{"compound": "GdFeO3-type YVO3", "method": "PET-OMat-S (machine-learned potential)", "volume [Å³/atom]": 11.7, "expt.": "volume 11.14 Å³/atom (diffraction)"}
{"compound": "Ga3AlSbAs3", "space_group": "Amm2, orthorhombic", "method": "r²SCAN", "volume [Å³/atom]": 24.4}
{"compound": "Ba2Ga3Al4Ge", "space_group": "P-4m2, tetragonal", "method": "GGA-PBEsol", "volume [Å³/atom]": 22.1}
{"compound": "InNbO4 (indium orthoniobate)", "space_group": "C2, monoclinic", "method": "GGA-PBEsol", "volume [Å³/atom]": 12.1, "expt.": "InNbO4 (P2/c): volume 11.96 Å³/atom (diffraction)"}
{"compound": "Ag4SnSb", "space_group": "P4/mmm, tetragonal", "method": "PET-OMAD-S (machine-learned potential)", "volume [Å³/atom]": 19.5}
{"compound": "ilmenite-type ZnSiO3", "space_group": "R-3", "method": "HSE", "volume [Å³/atom]": 9.0, "expt.": "ZnSiO3 (C2/c): volume 11.05 Å³/atom (diffraction)"}
{"compound": "CuIrRu8Ni6", "space_group": "C2/m, monoclinic", "method": "r²SCAN", "volume [Å³/atom]": 12.5}
{"compound": "WGeSi", "space_group": "Fmm2, orthorhombic", "method": "GGA-PBEsol", "volume [Å³/atom]": 14.1}
{"compound": "LaCe2Sn3Bi6", "space_group": "C2/m, monoclinic", "method": "PET-OMat-S (machine-learned potential)", "volume [Å³/atom]": 29.5}
{"compound": "Ni8SiGe7", "space_group": "R3", "method": "PET-OMat-S (machine-learned potential)", "volume [Å³/atom]": 13.0}
{"compound": "In3Au2Sb2P3", "space_group": "Cm, monoclinic", "method": "GGA-PBEsol", "volume [Å³/atom]": 21.4}
{"compound": "Co3Cu3Sn2", "space_group": "Pmmm, orthorhombic", "method": "GGA-PBEsol", "volume [Å³/atom]": 12.9}
{"compound": "KLuO2", "space_group": "P6_3/mmc, hexagonal", "method": "r²SCAN", "volume [Å³/atom]": 15.2}
{"compound": "L12 NbRh3", "method": "GGA-PBEsol", "volume [Å³/atom]": 14.2, "expt.": "volume 14.43 Å³/atom (diffraction)"}
{"compound": "Mg3Lu3Ir2Au", "space_group": "P-62m, hexagonal", "method": "GGA-PBEsol", "volume [Å³/atom]": 19.8}
{"compound": "Fe5Ir4", "space_group": "I4/mmm, tetragonal", "method": "r²SCAN", "volume [Å³/atom]": 13.3}
{"compound": "CaPbSn2Te3S", "space_group": "C2/m, monoclinic", "method": "GGA-PBEsol", "volume [Å³/atom]": 30.4}
{"compound": "Hf4TeS", "space_group": "Amm2, orthorhombic", "method": "r²SCAN", "volume [Å³/atom]": 21.3}
{"compound": "ZrPtGe", "space_group": "P6_3mc, hexagonal", "method": "SevenNet-0 (machine-learned potential)", "volume [Å³/atom]": 18.1, "expt.": "ZrPtGe (Pnma): volume 16.91 Å³/atom (295 K, diffraction)"}
{"compound": "CoNi3B4", "space_group": "Pm, monoclinic", "method": "optPBE-vdW", "volume [Å³/atom]": 8.1}
{"compound": "V2MoAu", "space_group": "P4/mmm, tetragonal", "method": "GGA-PBEsol", "volume [Å³/atom]": 14.5}
{"compound": "Sc6MnAs2", "space_group": "P-62m, hexagonal", "method": "PET-OMat-S (machine-learned potential)", "volume [Å³/atom]": 20.1}
{"compound": "Mg15Rh3Cu2Hg", "space_group": "C2/m, monoclinic", "method": "HSE", "volume [Å³/atom]": 19.5}
{"compound": "Au2Ag8In", "space_group": "C2/m, monoclinic", "method": "GGA-PBEsol", "volume [Å³/atom]": 17.1}